Computed values

Crystal & Space group & Functional & Remark & Maximum zone-center phonon frequency (no LO-TO splitting) [1/cm] & expt. \\
\hline
hexagonal lithium peroxide & P$\bar{6}$m2 & GGA-PBEsol & without LO-TO splitting & 839 & LiO (P63/mmc): highest zone-centre phonon 790 cm⁻¹ (powder, Raman) \\